Calculated properties

[r2SCAN+rVV10] Ge3Sb2Se2Te4 (R3m) (remark: without LO-TO splitting): highest optical phonon frequency at Γ = 196 1/cm
[SevenNet-0 (machine-learned potential)] AuPtCa2P2 (P-6m2, #187), +4.5% biaxial strain parallel to (001), zero out-of-plane strain (remark: without LO-TO splitting): highest optical phonon frequency at Γ = 248 1/cm
[PBEsol] BiSbIn2O6 (Pmn21, #31), uniaxial [001] strain of +2%, laterally clamped (remark: without LO-TO splitting): highest optical phonon frequency at Γ = 544 1/cm
[PET-OMat-S (machine-learned potential)] PtV (P4/mmm, #123) (remark: without LO-TO splitting): highest optical phonon frequency at Γ = 216 1/cm
[optB88-vdW] In4AsBi3 (P-43m, #215) (remark: without LO-TO splitting): highest optical phonon frequency at Γ = 168 1/cm
[PBEsol] MgSb4O8 (P-1, #2) (remark: without LO-TO splitting): highest optical phonon frequency at Γ = 606 1/cm
[r²SCAN] W2TiSi2C5 (R3m), +3% uniaxial strain along [0001] (remark: without LO-TO splitting): highest optical phonon frequency at Γ = 769 1/cm
[HSE06] Mg2GeO4 (Imma, #74), uniaxial [001] strain of +2%, laterally clamped (remark: without LO-TO splitting): highest optical phonon frequency at Γ = 800 1/cm; vs measured: unstrained Mg2GeO4 (Fd-3m): highest zone-centre phonon 777 cm⁻¹ (powder, Raman)
[PET-OMAD-S (machine-learned potential)] AlAgZr2 (P4/mmm, #123), +1% strain applied along the [110] axis (remark: without LO-TO splitting): highest optical phonon frequency at Γ = 314 1/cm
[rVV10] Bi4Se4I3Cl (Cm, #8) (remark: without LO-TO splitting): highest optical phonon frequency at Γ = 177 1/cm
[SevenNet-l3i5 (machine-learned potential)] InPt2Mg (I4/mmm, #139), -1.5% biaxial strain parallel to (001) (remark: without LO-TO splitting): highest optical phonon frequency at Γ = 273 1/cm
[HSE06] Ba2IrO4 (I4/mmm), -1.5% uniaxial strain along [110] (remark: without LO-TO splitting): highest optical phonon frequency at Γ = 610 1/cm
[LDA] PbRbI3 (I4/mcm, #140), lattice fixed to that of CsPbI3 (remark: without LO-TO splitting): highest optical phonon frequency at Γ = 118 1/cm
[PET-OMat-S (machine-learned potential)] TiHfAsP (P63mc, #186) (remark: without LO-TO splitting): highest optical phonon frequency at Γ = 387 1/cm
[PBEsol] AlGa2PSb2 (P3m1, #156), +1% biaxial strain parallel to (10-10) (remark: without LO-TO splitting): highest optical phonon frequency at Γ = 337 1/cm
[HSE06] GaCuMg (P-62m, #189) (remark: without LO-TO splitting): highest optical phonon frequency at Γ = 227 1/cm
[PBEsol] PtCuCaSi2 (I-4m2, #119) (remark: without LO-TO splitting): highest optical phonon frequency at Γ = 413 1/cm
[PBEsol] Sn5GeSi3C (Cm, #8), at 1.5 GPa (remark: without LO-TO splitting): highest optical phonon frequency at Γ = 554 1/cm
[r²SCAN] MgGeO3 ilmenite, +0.5% strain applied along the [0001] axis (remark: without LO-TO splitting): highest optical phonon frequency at Γ = 710 1/cm; vs measured: unstrained MgGeO3 (R-3): highest zone-centre phonon 722 cm⁻¹ (powder, Raman and infrared spectroscopy)
[PBEsol] Al2InN3 (P3m1, #156), -1% strain applied along the [0001] axis (remark: without LO-TO splitting): highest optical phonon frequency at Γ = 789 1/cm
[HSE06] Hf4AlPC2 (P-6m2), on the lattice of Hf4InPC2 (remark: without LO-TO splitting): highest optical phonon frequency at Γ = 547 1/cm
[PBEsol] ZnRh2Ba2 (R-3m, #166), -2.4% biaxial strain parallel to (0001), zero out-of-plane strain (remark: doubtful: the cells may differ in a second way, such as a distortion that only some of them made, so their differences needn't come from the stated change; without LO-TO splitting): highest optical phonon frequency at Γ = 227 1/cm
[r2SCAN+rVV10] SnCl2 (C2/m, #12) (remark: without LO-TO splitting): highest optical phonon frequency at Γ = 242 1/cm
[PET-OMat-S+D3(BJ) (machine-learned potential)] Ga2Tl2Se3Te (R3m, #160), +2.4% biaxial strain parallel to (0001), zero out-of-plane strain (remark: without LO-TO splitting): highest optical phonon frequency at Γ = 265 1/cm